First-principles data

With LDA, we obtain for face-centered cubic Nb a V/N of 17.7 Å³ per atom. When Nb (Im-3m) is measured, the volume is 18.56 Å³/atom (diffraction).

Calculations on orthorhombic Pb₆C₅Ge (#25) with PBEsol yield a theoretical energy gap of 0.00 eV.

Calculations on cubic GeSb (#221) with r2SCAN yield a D_calc of 7.123 g/cm^3, an avg. NN distance rNN of 3.088 angstrom, a length of lattice vector a of 3.565 angstrom and an average of the 8 shortest interatomic distances from the Ge site of 3.088 angstrom.

With LDA, we obtain for trigonal Sn₂GeSi₅ (#156) an electronic DOS in a window of about ±0.2 eV centered on the Fermi energy of 0.198 states/eV per atom.

With Stillinger-Weber (force field), we obtain for HgZn3S4 (P3m1) (+0.75% biaxial strain in the (0001) plane) a V/N of 21.2 Å³ per atom.

Calculations on cubic RbKMg₂F₆ (#225) with SevenNet-l3i5 (machine-learned potential) (remark: without LO-TO splitting) yield a top zone-centre optical mode of 452 cm⁻¹.

With r2SCAN, we obtain for InGaSe2 (I222) (+0.75% biaxial strain in the (001) plane) a V/N of 26.4 Å³ per atom.

With PBEsol, we obtain for monoclinic InSc₃O₆ (#8) a V/N of 12.2 Å³ per atom.

With PBE, we obtain for CoPtNi2Al4 (I4/mmm) (-0.5% biaxial strain in the (001) plane) an electronic DOS in a window of about ±0.2 eV centered on the Fermi energy of 0.508 states/eV per atom, a spin polarization ratio near the Fermi energy of -22.73 %, a highest spin moment of any atom of 0.843 Bohr magnetons, an E_strain of 0.389 meV per atom and an avg. in-plane stress (+ = tension) of -0.791 GPa.

With RPBE, we obtain for PtNi3Ge4 (P4/mmm) an enthalpy of formation of -0.01 eV/atom.

Calculations on trigonal Mo₂SSe₃ (#156) (+3% shear, axes [1-100] and [11-20]) with r2SCAN yield a theoretical energy gap of 0.76 eV.

Calculations on a sheet of Re2S3Se with r2SCAN (remark: doubtful) yield a work function of 4.75 eV.

With MS2, we obtain for Rb2CsScF6 (I4/m) a theoretical energy gap of 6.57 eV.

With PBEsol, we obtain for orthorhombic Ti₃TaSi₄ (#47) an electronic DOS in a window of about ±0.2 eV centered on the Fermi energy of 0.570 states/eV per atom.

Calculations on trigonal TeSe (#154) (biaxial ε∥ = +1.6%, (0001) plane) with r2SCAN+rVV10 yield an E_strain of 0.911 meV per atom and an avg. in-plane stress (+ = tension) of 0.328 GPa.

Calculations on tetragonal MnFe₂Pt₉ (#123) (in the MnFe₂Ni₉ lattice) with LDA yield an electronic DOS in a window of about ±0.4 eV centered on the Fermi energy of 1.117 states/eV per atom and a highest spin moment of any atom of 0.008 Bohr magnetons.

Calculations on CrTiCN (Cm) (+3.6% uniaxial strain along [010], other dimensions held) with revPBE yield an electronic DOS in a window of about ±0.4 eV centered on the Fermi energy of 0.255 states/eV per atom and a highest spin moment of any atom of 1.989 Bohr magnetons.

With LDA, we obtain for tetragonal Sr₂PbNbO₆ (#123) an electronic DOS in a window of about ±0.2 eV centered on the Fermi energy of 0.060 states/eV per atom.

Calculations on MgAl2ZrO6 (R32) (at 1.5 GPa) with PET-OMat-S (machine-learned potential) yield a V/N of 9.6 Å³ per atom.

With PBEsol, we obtain for Na2BiPO6 (R-3) (remark: doubtful) an electron effective mass of 1.32 m₀.

Calculations on orthorhombic In₂TeN (#74) with PBE yield a theoretical energy gap of 0.00 eV.

With TPSS, we obtain for tetragonal CdSnTe₂ (#99) an electronic DOS in a window of about ±0.2 eV centered on the Fermi energy of 0.366 states/eV per atom.

With PBEsol, we obtain for Sn2PbSi (R3m) a V/N of 32.1 Å³ per atom.

Calculations on monoclinic Hf₃CN₂ (#10) (biaxial ε∥ = +1%, (100) plane) with r2SCAN yield a length of lattice vector a of 5.551 angstrom, a unit-cell parameter b of 3.250 angstrom, a length of lattice vector c of 7.964 angstrom, a D_calc of 13.30 g/cm^3, an avg. NN distance rNN of 2.266 angstrom and a distance from hafnium to the closest atom in its first coordination shell of 2.251 angstrom.